When tetragonal FeTi4 (No. 87) is calculated with SevenNet-0 (machine-learned potential), the mean atomic volume is 15.4 Å^3/atom. When monoclinic Co6Rh (No. 12) (+1% isotropic strain within the (001) plane) is calculated with PBEsol, the mean atomic volume is 11.1 Å^3/atom. We ran r2SCAN on RbMnVF6 (P312) and found that its mean atomic volume is 17.2 Å^3/atom. When HfZr2N (Cmc21) (-1.5% biaxial strain in the (010) plane) is calculated with PBEsol, the mean atomic volume is 17.0 Å^3/atom. When trigonal BiMgTlI6 (No. 149) is calculated with PBEsol, the mean atomic volume is 41.7 Å^3/atom. We ran r2SCAN+D3(BJ)-ATM on rhombohedral ScY3O6 (No. 146) (uniaxial [0001] strain of +0.8%) and found that its mean atomic volume is 13.7 Å^3/atom. We ran LDA on triclinic C12H10N2Te2 (No. 1) (under 4.5 GPa pressure) and found that its mean atomic volume is 9.2 Å^3/atom. In experiments on Gd3SbO3 (C2/m) at ambient pressure, the volume is 19.30 Å³/atom (293 K, diffraction). We ran PBEsol on Gd3SbO3 (C2/m) (at 10 GPa) (remark: not the ground state) and found that its mean atomic volume is 17.2 Å^3/atom. We ran r2SCAN+rVV10 on hexagonal InB2As3 (No. 176) and found that its mean atomic volume is 21.1 Å^3/atom. We ran PET-OMAD-S (machine-learned potential) on orthorhombic Bi2Zr3P (No. 63) and found that its mean atomic volume is 21.9 Å^3/atom. We ran LDA on hexagonal BiGa2Cu6Sb (No. 187) and found that its mean atomic volume is 15.9 Å^3/atom. When hexagonal Hg3Ir2Sc3 (No. 189) is calculated with MS-B86bl, the mean atomic volume is 19.5 Å^3/atom. We ran PET-OMat-S (machine-learned potential) on monoclinic H2V2O5 (No. 12) (-2.4% isotropic strain within the (001) plane) and found that its mean atomic volume is 9.8 Å^3/atom. We ran r2SCAN+rVV10 on tetragonal PbSnSeTe (No. 129) and found that its mean atomic volume is 30.4 Å^3/atom. We ran r2SCAN on trigonal Pd2MoTi3 (No. 164) (under 4 GPa pressure) and found that its mean atomic volume is 15.2 Å^3/atom. We ran PET-OMat-S (machine-learned potential) on Y2TiMoCSi2 (Cm) and found that its mean atomic volume is 17.8 Å^3/atom. When tetragonal Sn2AgCa (No. 129) is calculated with PBEsol, the mean atomic volume is 23.8 Å^3/atom. We ran HSE06 on monoclinic TiCaN2O8 (No. 12) and found that its mean atomic volume is 10.8 Å^3/atom. When tetragonal Bi4RuCl2 (No. 87) is calculated with r2SCAN+D3(BJ), the mean atomic volume is 29.6 Å^3/atom. We ran PBEsol on monoclinic RuNaO3 (No. 14) and found that its mean atomic volume is 17.5 Å^3/atom. We ran r2SCAN on cubic FeMnSi2 (No. 225) and found that its mean atomic volume is 10.5 Å^3/atom. When hexagonal Sc3C2Ge (No. 194) (-2.25% isotropic strain within the (11-20) plane) is calculated with r2SCAN, the mean atomic volume is 15.2 Å^3/atom. When orthorhombic In4AuLiSr2 (No. 38) is calculated with HSE06, the mean atomic volume is 26.2 Å^3/atom. When orthorhombic SnHg2SiAs4 (No. 39) is calculated with PET-OMAD-S (machine-learned potential), the mean atomic volume is 26.1 Å^3/atom. We ran r2SCAN on tetragonal In2Cu9Ge (No. 123) and found that its mean atomic volume is 13.3 Å^3/atom. When trigonal AlIrBaO6 (No. 162) is calculated with PBEsol, the mean atomic volume is 14.1 Å^3/atom. When trigonal GaCo3Fe2 (No. 164) (+3% isotropic strain within the (0001) plane) is calculated with PBEsol, the mean atomic volume is 11.6 Å^3/atom. When trigonal BaGe2Te3 (No. 164) is calculated with PET-MAD-S 1.6 (machine-learned potential), the mean atomic volume is 32.1 Å^3/atom. When tetragonal Al5Co4Pt (No. 83) is calculated with EAM (force field) (remark: doubtful: it relaxed to a cell whose proportions differ from the given one's by over 8%), the mean atomic volume is 13.7 Å^3/atom. We ran BEEF-vdW on Hf2CS MAX phase and found that its mean atomic volume is 15.0 Å^3/atom. We ran OFR2 on orthorhombic Mo2AsN (No. 25) and found that its mean atomic volume is 13.1 Å^3/atom. We ran HSE06 on tetragonal SnHf2 (No. 139) (-1.5% isotropic strain within the (001) plane) and found that its mean atomic volume is 21.4 Å^3/atom.